We ran GGA-PBEsol on an ultrathin sheet of VCrCl6 (uniaxially strained in-plane by +1%, normal to a shortest lattice vector) and found that its magnetic moment is 0.62 μB per atom.

We ran Stillinger-Weber (force field) on Zn2SSe (space group P-4m2, #115) (biaxially strained by +2.4% in the (110) plane) and found that its energy relative to the unstrained cell is 9.108 meV/atom and its mean in-plane stress, positive in tension is 2.771 GPa.

We ran GGA-PBEsol on Ga3AlO6 (space group Cm, #8) and found that its volume is 10.3 Å³ per atom.

When SnGe2 (space group P6/mmm, #191) is calculated with LDA, the density of states within about 0.2 eV of the Fermi level is 0.442 states/eV per atom and the energy relative to the P3m1 structure is 250.8 meV/atom.

When KBiTi2O6 (space group Amm2, #38) (in the KBiHf2O6 lattice) is calculated with GGA-PBE, the hole mass (harmonic mean over directions) is 1.716 m_e.

We ran BLYP on hcp yttrium (uniaxial strain ε = +1.5% along [11-20]) and found that its volume is 34.0 Å³ per atom. When unstrained Y (P63/mmc) is measured, the volume is 33.01 Å³/atom (diffraction).

When ZrNb2MoN4 (space group Cm) is calculated with GGA-PBE, the density of states within about 0.2 eV of the Fermi level is 0.322 states/eV per atom.

We ran EAM (force field) on Au7Cu (space group C2/m, #12) (biaxially strained by +2% in the (100) plane) and found that its volume is 16.2 Å³ per atom.

When K2NiF4-type Sr2HfO4 (uniaxial strain ε = -2% along [100]) is calculated with PET-OMAD-S (machine-learned potential), the volume is 14.8 Å³ per atom.

We ran GGA-PBE on WRuSi (space group P-62m, #189) and found that its density is 12.20 g/cm³, its mean distance to the nearest neighbour is 2.450 Å, its lattice constant a is 6.176 Å, its lattice constant c is 3.867 Å and its mean distance from the W site to its 15 nearest neighbours is 2.907 Å.

We ran revPBE on layered perovskite SRO214 (space group I4/mmm, #139) (biaxially strained by -2.4% in the (001) plane, cell otherwise fixed) and found that its density of states within about 0.2 eV of the Fermi level is 0.433 states/eV per atom.

We ran GGA-PBEsol on HT-lithium cobaltate (biaxially strained by -1.5% in the (11-20) plane, cell otherwise fixed) (remark: without LO-TO splitting) and found that its highest zone-center phonon is 604 cm⁻¹. Experimentally, unstrained LiCoO2 (rhombohedral layered, R-3m) has a highest zone-centre phonon of 595 cm⁻¹ (Raman spectroscopy).